Calculated properties

Formula  Symmetry  System  Functional  Remark  Result  measured
Y2MoO5  Pnma  -  HSE06  -  calculated least direct gap 2.83 eV  -
Ga2S3  P-3m1  -  r2SCAN+rVV10  -  bulk modulus 45 GPa  Ga2S3 (Cc): bulk modulus = 49 GPa (powder, high-pressure X-ray diffraction data of Lai et al.)
PbNi7Ta16O48  P-1  -  r2SCAN+U  -  density 8.50 g/cm³; energy above competing phases 31 meV/atom  -
Ta4NiAl  P4/mcc  (210) surface, no spin  r2SCAN  -  surface energy 2.94 J/m2  -
KReO4  I41/a  -  r2SCAN+rVV10  -  magnetic moment 0.00 μB/atom  -
As2Te2Se  R-3m  -  HSE06+D3  -  calculated least direct gap 0.70 eV; calculated band gap with spin-orbit coupling 0.38 eV; density 6.52 g/cm³; energy above competing phases -7 meV/atom  As2Te2Se (amorphous): optical gap = 0.89 eV (optical absorption edge)
Ba8Ca7CdMo8F56  P1  (011) facet  r2SCAN+U  -  surface energy 0.50 J/m2  -
ScMoO4  P2/c  -  r2SCAN  -  formation energy -2.81 eV/atom  -
Li4Sn3Se8  R-3m  -  r2SCAN  -  electronic permittivity by r2SCAN 7.19  -
HgTi3N2  P63/mmc  -  r2SCAN  -  shear modulus 111 GPa; Young's modulus 277 GPa  -
In4SnSe8  I-4  -  r2SCAN+rVV10  -  magnetic moment 0.00 μB/atom  -
Zr5In2C3  R-3m  (01-15) surface  r2SCAN  -  surface energy 1.92 J/m2  -
Sn5O6  P21/c  (21-1) facet  the study of adsorption in HSE06 (starting from r2SCAN+rVV10's structures)  -  adsorption energy of CO by HSE06 -0.19 eV  -
Ag6SnO4(SO4)  I41/amd  -  HSE06  -  calculated band gap 0.53 eV  -
La4PtTe3  Cmmm  -  r2SCAN  -  volume 33.1 Å³/atom  -
Ti2CN  P4/mmm  isolated Co solute atom  r2SCAN  -  heat of solution of Co on Ti's site 2.22 eV; heat of solution of Co on Ti's site at saturation 2.22 eV; change of volume by one atom of Co on Ti's site -0.5 Å³  -
Ba24Sr11AlO36  Pm  -  r2SCAN0  the magnetic order is undecided  magnetic moment 0.01 μB/atom  -
Ca4CoO6  R-3c  -  r2SCAN+U  -  formation energy -2.68 eV/atom  -
K2AgP  Cmcm  -  r2SCAN  -  binding energy of a hydrogen-like donor 75.2 meV; orbital radius of a hydrogen-like donor 9.4 Å; static permittivity that screens a point charge 10.4  -
Cs3CoBr5  I4/mcm  -  r2SCAN+rVV10  -  bulk modulus 14 GPa  -
Ca2AgAu2  Immm  (013) facet  r2SCAN  -  work function 3.16 eV  -
KIn4Cl5  Immm  -  HSE06  -  volume 33.4 Å³/atom  -
Cu2MgSnTe4  I-42m  (001) facet  RPBE  relaxed again to a volume 9% larger than its try's  adsorption energy of H by RPBE 1.03 eV  -
TbTiGe  I4/mmm  (001) surface  r2SCAN  -  work function 2.38 eV  -